Calculated properties

Formula	Symmetry	System	Method	Remark	Highest zone-center phonon [cm⁻¹]	experiment
ordered Ge0.5Si2.5C	Pmm2, orthorhombic	-	GFN1-xTB (tight binding)	without LO-TO splitting	554	-
LuK3Br6	C2/m, monoclinic	-	r²SCAN	without LO-TO splitting	170	-
Cu3Pt	Pm-3m, cubic	+3% [110] uniaxial strain	GGA-PBEsol	without LO-TO splitting	240	-
CuGaCl4	I-4	+2% biaxial strain in the (001) plane, other dimensions held	GGA-PBEsol	without LO-TO splitting	351	-
CoAg5	Cmmm	-	PET-OMat-S (machine-learned potential)	not the ground state; without LO-TO splitting	174	-
GaB4P4Sb	I-4, tetragonal	-	GGA-PBEsol	without LO-TO splitting	738	-
Ba3Mg2As4	C2/m	-	GGA-PBEsol	without LO-TO splitting	267	-
Os3As2	P-3m1, trigonal	-	r²SCAN	without LO-TO splitting	277	-
strontium orthoplumbate	P21/m, monoclinic	-	MACE-MPA-0 (machine-learned potential)	without LO-TO splitting	616	-
InAl3P3As	Pmm2	-	GGA-PBEsol	without LO-TO splitting	438	-
Pb2MgSnTe4	R3m	+1% biaxial strain in the (11-20) plane	GGA-PBEsol	without LO-TO splitting	197	-
ordered MgSe0.125S0.125Te0.75	Pm, monoclinic	[010] axis strained by +2%, remaining dimensions unchanged	PET-MAD-S 1.6+D3(BJ) (machine-learned potential)	without LO-TO splitting	318	-
Ni6SnAs	P4/mmm	-	GGA-PBEsol	without LO-TO splitting	278	-
rock-salt barium oxide	Fm-3m, cubic	+0.8% [001] uniaxial strain	GGA-PBEsol	without LO-TO splitting	88	unstrained BaO (Fm-3m): highest zone-centre phonon 146 cm⁻¹ (infrared TO mode)
CdAt2	R-3m, rhombohedral	at a pressure of 0.5 GPa	HSE06+D3	without LO-TO splitting	123	-
BaCaIrAgN	Imma	-	PET-OMat-S (machine-learned potential)	without LO-TO splitting	819	-